| Compound | Space group | expt. | Functional | Room-temperature resistivity [μΩ cm] |
|---|---|---|---|---|
| rock-salt YBi | Fm-3m | resistivity = 20 μΩ cm (single crystal, 300 K, four-probe) | r2SCAN | 27 |
| B1 N1 V3 | Cmcm, no. 63 | - | r2SCAN | 31 |
| LiTh2AlSi2 | P-6m2 | - | r2SCAN | 25 |
| K-Yb-In compound KYbIn5 | P4/mmm, no. 123 | - | PBEsol | 26 |
| D022 TaAl3 | I4/mmm | resistivity = 141.9 μΩ cm | r2SCAN | 23 |
| Ir-Zn compound IrZn | P-6m2, no. 187 | - | PBEsol | 9 |
| Li-Ir-Ga compound Li2IrGa | F-43m, no. 216 | - | PBEsol | 7 |
| B2 P1 Ti1 V1 | P3m1, no. 156 | - | r2SCAN | 27 |
| strontium rhodium boride SrRh2B2 | I4/mmm, no. 139 | - | PBEsol | 23 |
| lanthanum gold aluminum germanide LaAuAl4Ge2 | R-3m, no. 166 | - | PBEsol | 19 |
| Zr-Ga compound ZrGa2 | Cmmm, no. 65 | - | r2SCAN | 20 |
| CrB-type SrSi | Cmcm, no. 63 | - | PBEsol | 38 |
| Ba-Au compound BaAu5 | P6/mmm, no. 191 | - | r2SCAN | 28 |
| lutetium bismuth arsenide Lu2BiAs | P63/mmc, no. 194 | - | r2SCAN | 30 |
| Sc-Ir-Pd compound Sc2IrPd | Fm-3m, no. 225 | - | r2SCAN | 6 |
| titanium tin boride Ti2SnB2 | P-6m2, no. 187 | - | r2SCAN | 10 |
| scandium oxide Sc2O | I41/amd, no. 141 | - | r2SCAN | 53 |
| calcium copper iodide Ca2Cu2I | P-6m2, no. 187 | - | PBEsol | 18 |
| Sc-Pd-Ag compound ScPd3Ag | Cmmm, no. 65 | - | PBEsol | 8 |
| magnesium copper aluminum silicide Mg3CuAl3Si2 | P-62m, no. 189 | - | PBEsol | 16 |
| Re-Al compound ReAl | P4/nmm, no. 129 | - | r2SCAN | 34 |
| Y-Ni-Ga compound Y3NiGa5 | P-62m, no. 189 | - | r2SCAN | 38 |